Computed values

According to HSE, Ac1 Al1 O6 Sn1 Sr1 (space group R3) has a V/N of 12.3 Å³ per atom. At the r2SCAN+rVV10 level, S2 Sn1 Ta1 (space group P6₃/mmc) shows a V/N of 20.8 Å³ per atom. Experimentally, it has a volume of 20.49 Å³/atom (diffraction). At the r2SCAN+rVV10 level, Ba1 Bi1 Cl6 Na1 (space group P312) shows a V/N of 31.1 Å³ per atom. According to r2SCAN+rVV10, Ca1 P2 Sn2 (space group R3̄m) has a V/N of 24.2 Å³ per atom.